Computed values

| Formula | Space group | Theory | Bulk modulus B_0 [GPa] | experiment |
|---|---|---|---|---|
| InB3P4 | P-43m, No. 215 | PBE | 118 | - |
| wurtzite indium phosphide | - | PBEsol | 67 | InP (F-43m): bulk modulus = 71 GPa (from measured elastic constants) |